Computed values

compound, space group, system, theory, remark, result, expt.
B2 TiRu, -, pressurized to 5 GPa, GGA-PBE, -, density of states within about 0.2 eV of the Fermi level 0.256 states/eV per atom; mean Fermi velocity 7.459 10⁵ m/s, -
MgF2, Pa-3, -, GGA-PBEsol, -, lowest optical phonon at the zone centre (negative if imaginary) 118.1 cm⁻¹; mean electronic relative permittivity 2.104; long-wavelength refractive index (mean over directions) 1.451; birefringence (extraordinary less ordinary index) 0.000, "MgF2 (P42/mnm): size of the birefringence = 0.012 (single crystal, green light, optically positive); MgF2 (rutile, P42/mnm): electronic permittivity = 1.9; MgF2 (sellaite): refractive index = 1.378 (single crystal, at 589 nm, single listed index)"
Sc2S3, C2/m, +1% strain applied along the [010] axis, PBE0, -, theoretical band gap 2.65 eV, "unstrained Sc2S3 (Fddd): band gap = 2.53 eV (powder, diffuse reflection spectroscopy)"
WMoTe4, P-6m2, -, r²SCAN+rVV10, -, elastic constant C33 43.76 GPa; elastic constant C44 18.59 GPa; Poisson's ratio (Hill average) 0.191, -
Mg2CdZn3O6, R3, -, HSE, -, theoretical band gap 2.94 eV, -
TaNbC2, P-6m2, -, WC, -, volume 11.4 Å³/atom, -
CdZnO2, P3m1, -1% uniaxial strain along [0001], GGA-PBEsol, -, "energy relative to the unstrained cell 0.481 meV/atom; uniaxial stress, positive in tension -1.074 GPa", -
zinc-blende GaN, -, -, GGA-PBE, -, volume 12.2 Å³/atom, GaN (P63mc): volume = 11.52 Å³/atom (diffraction)
Pb2ZrSnO6, Fm-3m, with the lattice vectors of Ba2ZrSnO6, GGA-PBEsol, -, theoretical smallest direct gap 2.380 eV, -
InGaS3, C2/m, (001) in-plane biaxial strain of +0.5%, HSE06@PBE, -, theoretical smallest direct gap 1.738 eV, unstrained InGaS3 (P61): band gap = 2.73 eV (imaging spectroscopic ellipsometry)
wurtzite InP, P63mc, -, HSE06@PBE, -, theoretical smallest direct gap 1.159 eV, "InP (P63mc): band gap = 1.42 eV (nanostructure, 300 K, photoluminescence)"
GaAlAsSb, Pmm2, -, SCAN, -, theoretical smallest direct gap 0.504 eV, -
Bi2Te3, -, "2D sheet, uniaxial strain of +3% parallel to the shortest primitive vector, no Poisson relaxation", GGA-PBEsol, -, theoretical smallest direct gap 1.071 eV, -
Fe3TlTe3, P63/m, -, CHGNet 0.3.0 (machine-learned potential), -, volume 23.9 Å³/atom, volume = 22.84 Å³/atom (diffraction)
CoPdSi2, P21, (001) in-plane biaxial strain of -3%, PET-OMat-S (machine-learned potential), -, volume 12.5 Å³/atom, -
MgZn3O4, Amm2, -1% strain applied along the [100] axis, GGA-PBE, -, theoretical smallest direct gap 1.269 eV, "MgZn3O4 (alloy, P63mc): band gap = 3.83 eV (film, optical absorption)"
MgY2O4, I4/mmm, at 8 GPa, r²SCAN, -, change in volume -4.322 %, -
Sb3GaSe4Te2, -, "2D sheet, -0.5% equibiaxial in-plane strain", GGA-PBE, "doubtful: the k-points may have missed a band edge, or a crossing of bands", ionization potential 5.08 eV, -
GaAlN2, P3m1, "+1.5% uniaxial strain along [1-100], other dimensions held", GGA-PBEsol, without LO-TO splitting, highest zone-center phonon 689 cm-1, -
WMo3S3Se5, P3m1, (0001) in-plane biaxial strain of +2.4%, GFN1-xTB (tight binding), -, volume 19.7 Å³/atom, -
CaHCl, -, sheet, GGA-PBE, -, ionization potential 6.82 eV, -
GeSi2, P3m1, "(11-20)-plane biaxial strain: -2.4%, cell clamped out of plane", GGA-PBEsol, -, lowest optical phonon at the zone centre (negative if imaginary) 65.00 cm⁻¹, -
Mn6InO8, R-3m, -, PBE+U, -, "theoretical gap between filled and empty bands at the mesh's k-points, which can be wider than the band gap (0 if under 0.1 eV) 0.00 eV", -
CdCuCoF6, P-31c, -, PBE+U, -, volume 13.3 Å³/atom, -